As measured, unstrained Bi2Se2Te (alloy, R-3m) has a band gap of 0.25 eV (ARPES at 10-80 K). At the HSE06+D3(BJ) level, skippenite (Bi$_2$Se$_2$Te) (+1.5% biaxial strain in the (0001) plane, other dimensions held) shows a calculated minimum direct band gap of 1.059 eV, a strain energy per atom of 4.629 meV/atom and an average in-plane stress (σ$_{xx}$ + σ$_{yy}$)/2 (tensile > 0) of 1.647 GPa.